Calculated properties

| crystal | symmetry | observed | functional | result |
|---|---|---|---|---|
| NNa2NbO2 | Cmc21, No. 36 | - | DFT-HSE06 | theoretical direct gap Eg^dir 4.41 eV |
| Tl2PbInCl5 | C2 | - | optB86b-vdW | theoretical direct gap Eg^dir 1.61 eV |
| Ba3O6U | R-3, No. 148 | - | DFT-HSE06 | theoretical direct gap Eg^dir 4.24 eV |
| barium carbonate (BaCO3) | Pmmn, No. 59 | - | DFT-HSE06 | theoretical direct gap Eg^dir 6.55 eV |
| N2TeTh2 | I4/mmm, No. 139 | density = 9.44 g/cm³ ((Na0.25Bi0.75)2O2Cl type, X-ray density) | DFT-HSE06 | theoretical direct gap Eg^dir 2.40 eV; calculated density 9.38 g/cm3; energy above the lowest-energy combination of other phases -368 meV atom⁻¹ |
| O4Pb2Th | P-3m1, No. 164 | - | DFT-HSE06 | theoretical direct gap Eg^dir 3.80 eV; calculated density 8.98 g/cm3; energy above the lowest-energy combination of other phases 64 meV atom⁻¹ |
| arsenopyrite-type rhodium diphosphide | P21/c, No. 14 | - | DFT-HSE06 | theoretical direct gap Eg^dir 1.15 eV |
| La2MoO6 | I41/acd, No. 142 | optical gap = 3.65 eV (at an unstated temperature, by reflection spectroscopy, on a powder) | DFT-HSE06 | theoretical direct gap Eg^dir 4.14 eV |